DFT results

Li2CN2 in I4/mmm, no. 139, at a pressure of 9 GPa | GW (G0W0 from PBE) | calculated min. direct gap: 5.976 eV
Ca3Bi2 in P-3m1 | PET-OMAD-S (machine-learned potential) | K0: 32 GPa
δ-TiH2, -1% biaxial strain parallel to (001) | PBEsol | volume per atom: 7 Å³ per atom [experiment: unstrained TiH2 (Fm-3m): volume 7.25 Å³/atom (diffraction)]
wurtzite ZnTe | bond-order (force field) | Hill-averaged shear modulus GH: 21.47 GPa | VRH-averaged elastic modulus E: 57.41 GPa | elastic stiffness c11: 87.84 GPa | elastic stiffness c12: 45.97 GPa | elastic stiffness c13: 41.02 GPa | elastic stiffness c33: 97.72 GPa [experiment: ZnTe (F-43m): shear modulus 23.5 GPa, Young's modulus 61.1 GPa]